Computed values

At the PBEsol level, orthorhombic intermetallic CaZn [Cmcm, No. 63] shows a volume of 25 Å³/atom.
According to r2SCAN, monoclinic MgV2P2O10 [C2/m, No. 12] (uniaxial strain ε = +1% along [010]) has a volume of 12 Å³/atom.
At the HSE06 level, orthorhombic Rb3Na6SbAs2O12 [I222, No. 23] shows a volume of 16 Å³/atom.
According to PBEsol, ScZrP2 [R-3m] (+1.2% uniaxial strain along [0001]) has a volume of 18 Å³/atom.
According to PET-MAD-S 1.6 (machine-learned potential), monoclinic intermetallic Ti4NbMo3Fe4 [P2/m, No. 10] (at a pressure of 16 GPa) has a volume of 14 Å³/atom.
According to PET-MAD-S 1.6 (machine-learned potential), BaSrZrS4 [P21/m] has a volume of 29 Å³/atom.
According to SevenNet-l3i5 (machine-learned potential), Cs2LiMnCl6 [Fm-3m] has a volume of 27 Å³/atom.
According to r2SCAN, La4IrRh3Au2 [Cm] (+1.5% uniaxial strain along [100]) has a volume of 23 Å³/atom.
According to EAM (force field), WTa [Cmme] has a volume of 17 Å³/atom.
At the PBEsol level, CaFeSi2 [Cmcm] (at 10 GPa) shows a volume of 15 Å³/atom.
According to MACE-MPA-0+D3(BJ) (machine-learned potential), rhombohedral PtZr3S6Se2 [R-3m, No. 166] has a volume of 22 Å³/atom.
At the PBEsol level, rhombohedral MgCdSSe [R3m, No. 160] (uniaxial strain ε = -0.75% along [0001]) shows a volume of 25 Å³/atom.
According to r²SCAN+D3(BJ), triclinic C6H5ClN2 [P-1, No. 2] has a volume of 11 Å³/atom. In the lab, C6H5ClN2 (P-1) shows a volume of 12.61 Å³/atom (123 K, diffraction).
According to r2SCAN, tetragonal SiSn [I-4, No. 82] has a volume of 27 Å³/atom.
At the PBEsol level, hexagonal Cr4NiGaC2 (chromium nickel gallium carbide) [P-6m2, No. 187] shows a volume of 10 Å³/atom.
At the MACE-MPA-0 (machine-learned potential) level, orthorhombic Mo2Co3Si4 (molybdenum cobalt silicide) [Imm2, No. 44] shows a volume of 14 Å³/atom.
According to HISS, monoclinic intermetallic ScMo5 [C2/m, No. 12] has a volume of 16 Å³/atom.
According to PBEsol, ScCoTiSi2 [C2/m] (+3% biaxial strain in the (100) plane) has a volume of 15 Å³/atom.
At the PBEsol level, Al4B3P3As4 [R3m] (+1.5% uniaxial strain along [0001]) shows a volume of 18 Å³/atom.
At the r2SCAN level, tetragonal YB2C2 [P4/mbm, No. 127] shows a volume of 10 Å³/atom.
According to SevenNet-l3i5 (machine-learned potential), tetragonal SrTaO3 (strontium tantalum oxide) [I4/mcm, No. 140] (uniaxial strain ε = +1.5% along [110]) has a volume of 13 Å³/atom.
At the PBEsol level, rhombohedral Hg7S2Te5 [R3m, No. 160] (at a pressure of 2 GPa) shows a volume of 31 Å³/atom.
According to HSE06, tetragonal BaMn2Si2 (barium manganese silicide) [I4/mmm, No. 139] (remark: doubtful: it relaxed to a cell whose proportions differ from the given one's by over 8%) has a volume of 22 Å³/atom.
At the PBEsol level, rhombohedral intermetallic Sr2IrPt [R3m, No. 160] shows a volume of 33 Å³/atom.
According to r2SCAN, tetragonal intermetallic Nb8Mn [I4/mmm, No. 139] has a volume of 17 Å³/atom.
At the r2SCAN level, Rb2ZnGeSe4 [P42/mcm] shows a volume of 27 Å³/atom.
According to PET-OMat-S (machine-learned potential), orthorhombic intermetallic FeCo2Ni2Pt [Amm2, No. 38] (ordering with Amm2 symmetry, 50% of pairs unlike) has a volume of 12 Å³/atom.
According to PET-MAD-S 1.6 (machine-learned potential), triclinic Sn4Cd4SeSTe6 [P-1, No. 2] has a volume of 29 Å³/atom.
At the SevenNet-l3i5 (machine-learned potential) level, orthorhombic Zr3Ni4Ge4 (zirconium nickel germanide) [Immm, No. 71] shows a volume of 15 Å³/atom.
At the r²SCAN+rVV10 level, hexagonal WSe2 (tungsten(IV) selenide) [P-6m2, No. 187] shows a volume of 21 Å³/atom. In the lab, WSe2 (P63/mmc) shows a volume of 20.26 Å³/atom (diffraction).
At the rMS-RPBEl level, cubic strontium molybdenum trioxide shows a volume of 13 Å³/atom.
According to MACE-MPA-0 (machine-learned potential), tetragonal Pb2Zn2SeTe3 [P-4m2, No. 115] (at a pressure of 3 GPa) has a volume of 33 Å³/atom.